1. TlCrSi2O6 (C222): PBE+U largest atomic spin magnetic moment 2.840 Bohr magnetons
2. kalininite (Cr2S4Zn): DFT-PBEsol largest atomic spin magnetic moment 2.639 Bohr magnetons
3. monoclinic NaNiO2, -2.4% biaxial strain in the (001) plane: DFT-r2SCAN largest atomic spin magnetic moment 0.830 Bohr magnetons, ΔE vs. the undeformed cell 12.04 meV/atom, avg. in-plane stress (+ = tension) -8.384 GPa [experiment: unstrained NaNiO2 (monoclinic Jahn-Teller distorted layered structure, C2/m): ordered moment = 1 μB (powder, for Ni, neutron diffraction)]
4. Mn2O8P2Sr (P-3): PBE+U largest atomic spin magnetic moment 4.610 Bohr magnetons
5. K2O7SrV2 (I4/mmm): DFT-r2SCAN largest atomic spin magnetic moment 0.000 Bohr magnetons
6. spinel MnO4Rh2, +6.75% shear strain between [001] and [110]: DFT-PBE (remark: doubtful: differences from other cells or methods may come from unequal k-meshes, smearings or other settings) largest atomic spin magnetic moment 3.764 Bohr magnetons
7. CrLiO4Rh (Imma): DFT-r2SCAN largest atomic spin magnetic moment 2.760 Bohr magnetons
8. CdMnTe2 (R3m): WC (remark: not the ground state) largest atomic spin magnetic moment 4.163 Bohr magnetons
9. Br2Mn (C2/m), at 1 GPa: rev-vdW-DF2 largest atomic spin magnetic moment 4.356 Bohr magnetons [experiment: Br2Mn (trigonal, P-3m1) at ambient pressure: ordered moment = 5 μB (for Mn, 1.35 K)]
10. FeNaO2 (C2/m), +2% uniaxial strain along [001]: DFT-PBEsol largest atomic spin magnetic moment 3.649 Bohr magnetons, ΔE vs. the undeformed cell 1.818 meV/atom, uniaxial stress (tension positive) 3.010 GPa [experiment: unstrained FeNaO2 (β, Pna21): ordered moment = 4.2 μB (for Fe, 290 K)]
11. CrLi2O7Ti2 (P2_1/m): DFT-r2SCAN largest atomic spin magnetic moment 1.980 Bohr magnetons
12. CoF4Li (P2_1/c), spins alternating (001) planes: PBE+U largest atomic spin magnetic moment 3.184 Bohr magnetons [experiment: CoF4Li (P21/c): ordered moment = 3.62 μB (for Co, 2 K, neutron powder diffraction)]
13. ilmenite-type GeMnO3, -3.6% uniaxial strain along [0001], other dimensions held: DFT-PBEsol (remark: doubtful: differences from other cells or methods may come from unequal k-meshes, smearings or other settings) largest atomic spin magnetic moment 3.915 Bohr magnetons [experiment: GeMnO3 (R-3): ordered moment = 4.6 μB (for Mn, at 4.2 K, by neutron diffraction, on a powder)]
14. BiFeO3 (P4mm): DFT-PBEsol (remark: not the ground state) largest atomic spin magnetic moment 3.754 Bohr magnetons [experiment: BiFeO3 (rhombohedrally distorted perovskite, R3c): ordered moment = 4.11 μB (single crystal, for Fe)]
15. CoIr2Sn7 (I4/mmm): DFT-PBE largest atomic spin magnetic moment 0.000 Bohr magnetons
16. K2Co2Si2O7 (P-31m): DFT-r2SCAN largest atomic spin magnetic moment 2.710 Bohr magnetons